| crystal | space group | functional | result | observed |
|---|---|---|---|---|
| NiAs-type nickel monoselenide | - | DFT (r2SCAN) | crystal density 7.08 g/cm3; energy relative to the most stable decomposition products -13 meV per atom; cohesive energy 3.94 eV per atom | density = 7.2 g/cm³ (hexagonal, 298 K); NiSe (phase not stated): cohesive energy = 728 kJ/mol (heats of formation) |
| hexagonal Fe6SiP2 | P-62m | DFT-PBE | maximum magnetic moment on an individual atom 2.27 μB; magnetic polarization J 1.08 T; spin polarization ratio at the Fermi energy (absolute value) 58 %; energetic preference for ferromagnetism over the lowest-lying alternative ordering 19 meV per magnetic atom | - |
| orthorhombic Rb2CuTaSe4 | F222 | hybrid DFT (HSE06) | theoretical smallest direct gap 2.85 eV | - |
| tetragonal HoCu2Si2 | I4/mmm | DFT (r2SCAN) | atomic volume 15.4 Å^3/atom | - |
| triclinic Tl2GaTa3O10 | P1 | DFT (r2SCAN) | formation energy -2.50 eV per atom | - |
| rhombohedral FeScO3 | R3m | hybrid DFT (HSE06) | theoretical electronic band gap 3.13 eV | - |
| orthorhombic Sb2O3 (antimony sesquioxide) | Pccn | DFT-PBE | atomic volume 18.6 Å^3/atom | volume = 16.56 Å³/atom (diffraction) |
| vacancy-ordered double perovskite Rb2PtBr6 | Fm-3m | HSEsol | atomic volume 31.4 Å^3/atom | - |
| tetragonal perovskite rubidium tantalate | - | DFT (r2SCAN) | net spin moment 0.00 μB/atom | - |
| tetragonal YSbTe | P4/nmm | DFT (r2SCAN) | atomic volume 28.3 Å^3/atom | - |
| monoclinic PdTa2S6 | C2/m | DFT (r2SCAN) | atomic volume 20.6 Å^3/atom | volume = 19.25 Å³/atom (diffraction) |
| monoclinic MgNi5O6 | C2/m | r2SCAN+U | crystal density 6.25 g/cm3; energy relative to the most stable decomposition products 0 meV per atom | - |